DFT results

## PdTa2O6 (P-421m, no. 113)
SevenNet-0 (machine-learned potential) results
min. optical phonon freq. at Γ (imag. as negative): 25.59 cm-1

## AuSn2Te3 (Immm, no. 71)
HSE06 results
calculated E_g: 0.00 eV

## LaSe2 (P4/nmm, no. 129)
r2SCAN results
calculated E_g: 0.00 eV
lab value: LaSe2 (P21/c): band gap 1.06 eV (film, optical transmission)

## VWZn (P3m1), -2% biaxial strain in the (11-20) plane
BEEF-vdW results
volume per atom: 14.4 Å³/atom